Simulation summary

## orthorhombic tridymite (SiO₂) (C222₁), biaxial ε_∥ = -1.2%, (001) plane
Tersoff (force field) results
atomic volume: 15 Å³ per atom
experiment: unstrained SiO2 (C2221): volume = 15.08 Å³/atom (diffraction)

## orthorhombic Li₂CdSiO₄ (C222₁), uniaxial [001] strain of +0.5%
PBE results
a-axis lattice constant: 7.477 Å
cell parameter along the b axis: 8.073 Å
c: 6.421 Å
mass density: 3.743 g/cc
mean nearest-neighbour distance: 1.802 Å
minimum first-shell distance around Cd: 2.169 Å

## hexagonal BP (P-6m2), biaxial ε_∥ = -1%, (0001) plane
LDA results
strain energy per atom: 5.649 meV per atom
average in-plane stress (tensile positive): -5.820 GPa

## Ba2TiSnO6 (P4/mmm), +2% uniaxial strain along [001]
r²SCAN+rVV10 results
calculated band-gap energy: 2.9 eV